Simulation summary

- LiBi in P4/mmm: PET-MAD-S 1.6 (machine-learned potential) elastic constant C44 7.35 GPa, Poisson's ratio (Hill average) 0.355, longitudinal speed of sound in a polycrystal 2.626 km/s, transverse speed of sound in a polycrystal 1.244 km/s, elastic Debye temperature 144.8 K [experimental value: Debye temperature 133 K (calorimetric, T^3 term of low-temperature heat capacity in 1 kOe)]
- AlBN₂ in Amm2: rev-vdW-DF2 volume 10.7 Å³ per atom